| formula | space group | case | method | remark | result | observed |
|---|---|---|---|---|---|---|
| wolframite-type GaTaO4 | - | - | DD-RSH-CAM | - | calculated bandgap energy 6.4 eV | band gap = 4.61 eV (powder, diffuse reflectance) |
| AgGaGeSe4 | I-4, No. 82 | - | r²SCANh | - | volume 25 Å³/atom | - |
| HfTe2 | P63mc, No. 186 | - | r²SCAN+D3(BJ) | - | lattice parameter a 3.970 angstrom; c 13.73 angstrom; mass density 7.686 g/cm³; nearest-neighbor distance averaged over all atoms 2.878 angstrom; minimum first-shell distance around Hf 2.876 angstrom; longest center-to-vertex distance in the Hf coordination polyhedron 2.881 angstrom | - |
| NiAs-type BaO | P63/mmc | - | DFT (LDA) | - | volume 19 Å³/atom | - |
| Ru2PtNiN | P4/mmm | at 10 GPa | DFT-PBEsol | - | average DOS within approximately ±0.2 eV of the Fermi level 1.202 states/eV per atom; G_VRH 126.7 GPa; aggregate Young's modulus Y (VRH) 338.6 GPa; elastic stiffness coefficient c11 604.8 GPa; elastic stiffness coefficient c12 240.8 GPa; elastic stiffness coefficient c13 237.3 GPa | - |
| Ag2HfSSe2 | C2/m, No. 12 | - | WC | - | volume 22 Å³/atom | - |
| FePt2Ni6 | C2/m, No. 12 | - | MACE-MPA-0 (machine-learned potential) | - | volume 12 Å³/atom | - |
| Mn2GeBr6 | P-31m, No. 162 | P-31m ordering, 33% unlike pairs | r²SCAN+rVV10 | - | magnetic moment per atom 1.1 Bohr magnetons per atom | - |
| GaB2NP2 | P3m1 | - | DFT (LDA) | - | volume 12 Å³/atom | - |
| CaAu4In2Sn | R-3m | - | PET-OMat-S (machine-learned potential) | - | elastic stiffness coefficient c44 6.56 GPa; Poisson's ratio (Voigt–Reuss–Hill average) 0.439; polycrystalline longitudinal sound velocity 2.510 km/s; speed of sound (shear waves, polycrystal) 0.828 km/s; Debye temperature (elastic) 99.85 K | - |
| Zr2TiRh3 | Immm, No. 71 | under uniaxial strain of +4.5% in the [001] direction, other dimensions fixed | DFT-r2SCAN | - | nearest-neighbor distance averaged over all atoms 2.689 angstrom; minimum first-shell distance around Ti 2.649 angstrom; longest center-to-vertex distance in the Ti coordination polyhedron 2.693 angstrom | - |
| MgInCoCl6 | P312, No. 149 | - | MACE-MPA-0 (machine-learned potential) | - | elastic stiffness coefficient c44 8.17 GPa; Poisson's ratio (Voigt–Reuss–Hill average) 0.249; polycrystalline longitudinal sound velocity 3.298 km/s; speed of sound (shear waves, polycrystal) 1.908 km/s; Debye temperature (elastic) 214.5 K | - |
| In3Ga2Sb5 | I-4m2 | +4.5% shear strain between [110] and [001] | WC | - | calculated bandgap energy 0.0 eV | - |
| Na3PuO4 | Fmmm, No. 69 | (001) plane strained biaxially by +3.6% | DFT-PBEsol | - | out-of-plane strain ε⊥ for the (001) orientation -1.788 % | - |
| Mg3Hg2SeTe4 | R3m, No. 160 | (0001) plane strained biaxially by -2% | DFT-PBEsol | - | mh* (harmonic average over directions) 0.156 mₑ; energy difference ΔE with respect to the unstrained lattice 5.966 meV atom⁻¹; mean in-plane stress σ∥ (positive = tensile) -1.476 GPa | - |
| Sr3SnSe | Pm-3m, No. 221 | - | DFT-HSE06 | - | calculated minimum direct energy gap 0.340 eV | - |
| SrTiPb2O6 | F-43m | - | DFT-PBEsol | - | volume 13 Å³/atom | - |
| CdZnTe2 | Pna21, No. 33 | under uniaxial strain of -3.6% in the [001] direction, other dimensions fixed | mBJ | - | calculated minimum direct energy gap 2.134 eV | - |
| C2H6Hg2O6S2 | C2/c, No. 15 | 6 GPa | DFT (LDA) | doubtful | mh* (harmonic average over directions) 1.290 mₑ | - |
| Au2InSeS2 | Cc, No. 9 | - | PET-OMAD-S (machine-learned potential) | - | softest optical mode frequency at q = 0 (negative if unstable) 45.36 cm-1 | - |
| Ba3Ta2O3S4 | P63 | - | SevenNet-0 (machine-learned potential) | - | volume 24 Å³/atom | - |
| CaMnAs | P4/nmm, No. 129 | 4.5 GPa | DFT-r2SCAN | doubtful | elastic stiffness coefficient c44 47.39 GPa; Poisson's ratio (Voigt–Reuss–Hill average) 0.227; polycrystalline longitudinal sound velocity 5.553 km/s; speed of sound (shear waves, polycrystal) 3.300 km/s; Debye temperature (elastic) 404.0 K | - |
| SrCdSSe | R3m, No. 160 | - | B1WC | - | calculated bandgap energy 2.7 eV | - |
| SrCaFeN2 | C2/m | -2.25% uniaxial strain along [100], other dimensions held | DFT-HSE06 | - | nearest-neighbor distance averaged over all atoms 2.125 angstrom; minimum first-shell distance around N 1.885 angstrom; longest center-to-vertex distance in the N coordination polyhedron 1.951 angstrom | - |